{"compound": "ordered Si0.5Ge0.5", "space_group": "P3m1", "method": "PET-OMAD-S (machine-learned potential)", "remark": "without LO-TO splitting", "highest-frequency Γ mode without LO–TO splitting [cm^-1]": 473, "experimental value": "Si0.5Ge0.5 (diamond-type random alloy, Fd-3m): highest zone-centre phonon = 490 cm⁻¹ (film, 300 K, Raman scattering)"}
{"compound": "Zn2CdMgSe4", "space_group": "Amm2", "method": "SevenNet-l3i5 (machine-learned potential)", "remark": "without LO-TO splitting", "highest-frequency Γ mode without LO–TO splitting [cm^-1]": 277}